Calculated properties

Q: What does HSE06 give for Al₄HgSSb₄ (space group No. 160)?
A: The formation enthalpy is -0.33 eV per atom.

Task: estimate the PBEsol result for ZrAl2Mn3 (space group P4/mmm) (remark: doubtful: it relaxed to a cell whose proportions differ from the given one's by over 8%; without LO-TO splitting).
Answer: ω_max(Γ) 310 1/cm

Q: What does MACE-MPA-0 (machine-learned potential) give for AuBa₄Ga (space group No. 123)?
A: The elastic modulus C44 is 9.31 GPa, the Hill-averaged Poisson ratio is 0.244, the longitudinal wave speed cL in a polycrystal is 2.374 km/s, the vt (polycrystal) is 1.382 km/s and the θD from the mean sound velocity is 130.0 K.

Task: estimate the LDA result for CoCr₂ (space group No. 227) (-1.5% (111) biaxial strain) (remark: doubtful: the average over energy may be far from the value at the Fermi level itself, and can even change the other way).
Answer: DOS within ~0.2 eV of EF 1.033 states/eV per atom

Task: estimate the PBEsol result for AgCl₆IrK₂ (space group No. 164) (remark: without LO-TO splitting).
Answer: ω_max(Γ) 323 1/cm

Q: What does PBE0 give for InGaAl2N4 (space group C2/m) (at 8 GPa)?
A: The average volume per atom is 9.3 Å³ per atom.

Q: What does PBEsol give for CdHg₄Mg₂S₇ (space group No. 160) (+0.5% (0001) biaxial strain)?
A: The lowest optical-branch frequency at the BZ center (negative for an imaginary mode) is 17.08 1/cm.

Task: estimate the PBEsol result for Ga₄P₄SZn (space group No. 160).
Answer: lowest optical-branch frequency at the BZ center (negative for an imaginary mode) 54.60 1/cm, mean electronic dielectric constant ε∞ 9.696, average lattice thermal conductivity at 300 K 37.65 W/m-K, basal-plane (⊥ c) lattice thermal conductivity at T = 300 K 39.98 W/m-K, isotopically pure lattice thermal conductivity κ_pure at 300 K, averaged over x, y and z 39.83 W/m-K and isotropically averaged refractive index n(λ → ∞) 3.114

Q: What does MACE-MPA-0 (machine-learned potential) give for Pd₃Sr₂ (space group No. 71)?
A: The B0 is 54 GPa.

Task: estimate the LDA result for Ca₄MgS₃Te₂ (space group No. 44).
Answer: direction-averaged hole mass mh (harmonic mean) 0.363 m_e

Q: What does PBEsol give for Cd₄MgS₅ (space group No. 119)?
A: The B0 is 60 GPa.

Q: What does DD-RSH-CAM give for Rb2NaP (space group P63/mmc) (+1.5% biaxial strain in the (0001) plane, other dimensions held)?
A: The calculated VBM–CBM gap is 1.07 eV.

Task: estimate the PET-OMat-S (machine-learned potential) result for CsTe₂Y (space group No. 160) (remark: without LO-TO splitting).
Answer: ω_max(Γ) 170 1/cm

Q: What does PBEsol give for Ag₃Mg₃Pd₂ (space group No. 189)?
A: The formation enthalpy is -0.36 eV per atom.

Q: What does HISS give for In3Al2N3P2 (space group R3m)?
A: The calculated VBM–CBM gap is 0.00 eV.

Q: What does SCAN+rVV10 give for B20 GeRu (space group No. 198) (uniaxial strain ε = +1% along [110])?
A: The calculated VBM–CBM gap is 0.18 eV.
Experiment gives unstrained GeRu (B20 cubic, P213) a band gap of 0.15 eV (ceramic, electrical resistivity).

Q: What does HSE06 give for Pb2CdSnSe4 (space group R-3m)?
A: The average volume per atom is 27.2 Å³ per atom.

Task: estimate the PBEsol result for Cu2Co (space group P-3m1).
Answer: DOS within ~0.2 eV of EF 1.024 states/eV per atom, spin polarization near EF -66.61 %, elastic modulus C11 308.6 GPa, elastic modulus C12 139.0 GPa, elastic modulus C13 85.89 GPa and elastic modulus C33 375.6 GPa

Task: estimate the PBEsol result for NiPbSn₃ (space group No. 20) (remark: doubtful: the cell and its end members may not have kept one structure).
Answer: excess enthalpy over a mechanical mixture of I4/mmm NiSn₄ and I4/mmm NiPb₄ 9.041 meV/atom

Q: What does PBEsol give for MnTe (space group No. 36) (uniaxial strain ε = +0.8% along [100])?
A: The net spin moment is 0.00 μB/atom.

Q: What does PBEsol give for Sc4Y3N7 (space group Immm) (remark: without LO-TO splitting)?
A: The ω_max(Γ) is 615 1/cm.

Task: estimate the MACE-MPA-0 (machine-learned potential) result for Ge₅SSe₂Te₂ (space group No. 107).
Answer: lowest optical-branch frequency at the BZ center (negative for an imaginary mode) -103.6 1/cm

Q: What does SOGGA give for Ba₂F₅ (space group No. 72)?
A: The formation enthalpy is -3.29 eV per atom.

Task: estimate the HSE06 result for Ag2CdGeSe3S (space group Cm) (remark: doubtful: it includes the strain energy of another functional's geometry).
Answer: formation enthalpy -0.41 eV per atom

Q: What does HSE06 give for Ir₆NbW (space group No. 187)?
A: The DOS within ~0.2 eV of EF is 0.359 states/eV per atom.

Q: What does PBEsol give for KLaPo₂ (space group No. 194)?
A: The formation enthalpy is -1.19 eV per atom.

Q: What does vdW-DF-cx give for BrClI₂Rb₂ (space group No. 8) (+3.38% [001]/[010] shear strain)?
A: The calculated smallest valence-to-conduction band gap at the same k-point is 2.006 eV.

Task: estimate the SOGGA result for CN₃Nb₂W₂ (space group No. 25).
Answer: formation enthalpy -0.68 eV per atom

Task: estimate the PBEsol result for AsAu₂S₄Sb (space group No. 1) (-3% (010) biaxial strain).
Answer: average volume per atom 23.4 Å³ per atom

Q: What does HISS give for NP₃Sc₄ (space group No. 221)?
A: The average volume per atom is 16.9 Å³ per atom.

Q: What does r2SCAN+SOC give for TiNbWAg (space group Pmmm) (on the lattice of TiNbWRu)?
A: The DOS within ~0.2 eV of EF is 0.798 states/eV per atom and the ⟨vF⟩ is 3.919 10⁵ m/s.

Q: What does MEAM (force field) give for NiPd₄ (space group No. 139) (uniaxial strain ε = +1% along [110]) (remark: without LO-TO splitting)?
A: The ω_max(Γ) is 227 1/cm.